With an index that was given by hand, we obtain for Th6N5 (C2/m, no. 12) (gap: HSE06) (remark: with an index that was given by hand) a two-pitch best-focus delta of the mask of 7.9 nm, a film thickness required to reach an optical density of 3 at 193 nm of 55 nm, a contrast for dense lines and spaces on the mask of 99.0 %, a film RI at 193 nm of 2.72 and a 193 nm k value of the film of 1.85.

With Boltzmann equation in r2SCAN+rVV10, we obtain for silicon monotelluride (Cmc21, no. 36) a r2SCAN BTE coherent share of κ_lat at 300 K of 0.25 %, a κL,max/κL,min at 300 K (r2SCAN, BTE) of 8.81, a minimum principal component of κph(300 K) from the BTE at the r²SCAN level of 1.58 W/m·K, a mean relative phonon linewidth at 300 K (BTE, r2SCAN) of 0.77 % and an average lattice thermal conductivity at 300 K (r2SCAN+rVV10) of 9.56 W/m·K.

Calculations on SrBi2O6 (P-31m, no. 162) with r2SCAN+rVV10 yield a shear modulus G of 39 GPa and a modulus of elasticity of 101 GPa.

Experiment gives ZnMoO4 (P-1) an optical gap of 3.96 eV (roughly, as the cut-off of a 2 mm thickness, at an unstated temperature, by optical transmission, on a single crystal) and a density of 4.34 g/cm³. With HSE06 hybrid DFT, we obtain for ZnMoO4 (P-1) a calculated smallest direct band-gap energy Eg,dir of 5.37 eV, a calculated Eg^SOC of 5.31 eV, a density ρ of 4.26 g/cc and a ΔE vs. competing phases of -23 meV atom⁻¹.

With Ziman's formula (on r2SCAN's electron-phonon coupling, with PBEsol's spin-orbit correction), we obtain for Hf3SiN (Cmcm, no. 63) a temperature coefficient of the phonon-limited resistivity at 300 K (r2SCAN, with any spin-orbit correction) of 0.397 % per K.

With G₀W₀@r2SCAN, we obtain for Sr2InAl3 (Cm, no. 8) a G0W0 quasiparticle lifetime of electrons 2 eV above the Fermi level of 7.8 fs, a G₀W₀ IMFP for 2 eV electrons of 3.4 nm, a G₀W₀ IMFP for 5 eV electrons of 0.9 nm, a quasihole lifetime at 2 eV from one-shot GW of 7.4 fs and a G0W0 hole inelastic mean free path at 2 eV of 3.5 nm.

With r2SCAN+rVV10, we obtain for Li2Ni12P7 (P-6, no. 174) an incompressibility of 174 GPa.

Calculations on a (331)-oriented HgCd3Te4 surface (P-43m, no. 215) with r2SCAN+rVV10 yield a surface energy per unit area of 0.42 J m⁻².

With r2SCAN meta-GGA, we obtain for Hf3Ni3Sb4 (I-43d, no. 220) a maximum thickness-extensional electromechanical coupling k_t² of 2.5 %, a piezoelectric charge coefficient d33 along the direction of its maximum of 11.3 pC/N, a maximum longitudinal piezoelectric constant e33 of 1.48 C/m2, a maximum effective transverse piezoelectric coefficient e31,f of 1.54 C/m2, a highest longitudinal piezoelectric g constant of 27.3 mV m/N and a highest thin-film figure of merit for energy harvesting (e31,f²/ε) of 5.9 GPa.

With r2SCAN meta-GGA, we obtain for a (40-1)-oriented Fe8Si surface (C2/m, no. 12) a surface energy per unit area of 2.46 J m⁻².

Calculations on Ca2Ge3O8 (C2/m, no. 12) with r2SCAN, quasi-harmonic to first order yield a mean linear thermal expansion coefficient at 300 K from r2SCAN of 7.94 ppm/°C, an average linear thermal expansion coefficient from 300 to 1000 K calculated with r2SCAN of 9.5 ppm/°C, an average Grüneisen parameter at 300 K (r2SCAN) of 1.31 and a r2SCAN thermal pressure coefficient at 300 K of 3.39 MPa/K.

With r2SCAN+rVV10, we obtain for Cu3GaTe4 (I-42m, no. 121) a mean atomic volume of 25.6 Å³ per atom.

Calculations on Cr3Ge (Pm-3n, no. 223) with r2SCAN meta-GGA yield a formation energy per atom of 0.03 eV atom⁻¹.

With r2SCAN+rVV10, we obtain for Rb2CdGeTe4 (I-42m, no. 121) an incompressibility of 21 GPa.

Calculations on Mg2HgZn2Se5 (I-4m2, no. 119) with r2SCANh yield an optical dielectric constant of 5.74, a wavenumber of the lowest optical phonon at the Γ point of 28 1/cm and a maximum zone-center phonon frequency with LO-TO splitting of 347 1/cm.

With time-dependent r2SCAN, we obtain for MgC4N2H4Cl2 (Cmmm) a main EELS peak energy (TDDFT) of 22.9 eV.

With r2SCAN meta-GGA, we obtain for the (001) surface of Sc3O2N (Immm) a work function φ of 3.18 eV.

With anisotropic Eliashberg theory in r2SCAN, we obtain for MgTi3N4 (R-3m, no. 166) (spin-orbit: if heavy) a r2SCAN superconducting critical temperature from the anisotropic Eliashberg equations with any spin–orbit coupling (SOC) correction applied of 8.3 K.

Calculations on Mg2ZnTe3 (Cc, no. 9) (gap: HSE06, wavelength: 440, thickness: 500) with r2SCAN with independent particles and HSE06's gap, where absorption reaches 1 per μm yield a photon energy at which the absorption coefficient reaches 1 μm⁻¹ of 2.89 eV.

With r2SCAN meta-GGA, we obtain for a (10-14)-oriented LiTbSe2 surface (R-3m, no. 166) a surface energy per unit area of 0.45 J m⁻².

Calculations on Y7Pt3 (P63mc) with r2SCAN meta-GGA yield a mean atomic volume of 26.9 Å³ per atom.

Calculations on YHf2N3 (P-3m1, no. 164) with r2SCAN meta-GGA yield an incompressibility of 241 GPa.

Calculations on a (113)-oriented CuGa3P2Se2 surface (Fmm2, no. 42) with r2SCAN+rVV10 yield a surface energy per unit area of 0.89 J m⁻².

With r2SCAN meta-GGA, we obtain for X2-Lu2SiO5 (C2/c) a largest eigenvalue of κ_lat (r2SCAN, phonon BTE, T = 300 K) of 3.71 W/m·K.

With r2SCAN meta-GGA, we obtain for TiTa3C4 (Pm-3m, no. 221) a r.m.s. velocity on the Fermi surface of 8.68 10⁵ m/s, a plasma frequency for light polarized along a of 7.21 eV, a plasma frequency for light polarized along b of 7.21 eV and a plasma frequency for light polarized along c of 7.21 eV.

Calculations on a (010)-oriented lithium orthoantimonate surface (P2/c, no. 13) with r2SCAN+rVV10 yield a surface energy per unit area of 1.14 J m⁻².

With HSE06 hybrid DFT, we obtain for Ti3O3N2 (Cmcm, no. 63) a largest eigenvalue of the κl tensor at 300 K (HSE06 + BTE) of 11.08 W/m·K.

Calculations on MoGaGe (P3212) with r2SCAN meta-GGA yield an incompressibility of 175 GPa.

With r2SCAN meta-GGA, we obtain for Sc3Se (Cmcm, no. 63) (remark: the magnetic order is undecided) a maximum local magnetic moment of 0.22 μ_B, a net magnetization of 0.00 T, an absolute spin polarisation at the Fermi level of 0.00 % and an energy of the lowest non-ferromagnetic order relative to the ferromagnetic state of -1 meV per magnetic atom.

With r2SCAN meta-GGA, we obtain for Ag2HgSnSe2S2 (C2, no. 5) a density ρ of 5.96 g/cc, a ΔE vs. competing phases of 3 meV atom⁻¹ and an E_coh of 2.85 eV atom⁻¹.

With r2SCAN meta-GGA, we obtain for a (21-31)-oriented ScRu6P4 surface (P-6m2, no. 187) a surface energy per unit area of 2.18 J m⁻².

Calculations on La2MgNiO6 (R-3, no. 148) with AMSET without the carriers' screening of phonons (r2SCAN's bands fitted to HSE06's, with spin-orbit coupling) yield a relative contribution of polar optical phonons to electron scattering in the pure crystal at 600 K of 98 %, a thermoelectric power factor (PF) anisotropy ratio, best/worst axis, with electron doping optimised for the best axis (AMSET, T = 600 K) of 1.2, an n-type PF_max at 600 K (AMSET, best axis) of 5.4 μW/(cm K²), an AMSET n-type conductivity at 600 K for n = 10¹⁹ cm⁻³ of 5 S/cm and an electron drift mobility μ computed using AMSET at a carrier density of 10¹⁹ cm⁻³ and 600 K of 3 cm²/Vs.